δ1-molybdenum mononitride; DFT-r2SCAN; G-modulus: 180 GPa; Young's modulus (Y): 465 GPa; vs expt.: MoN (P63mc): shear modulus = 190 GPa (ultrasonic sound velocities)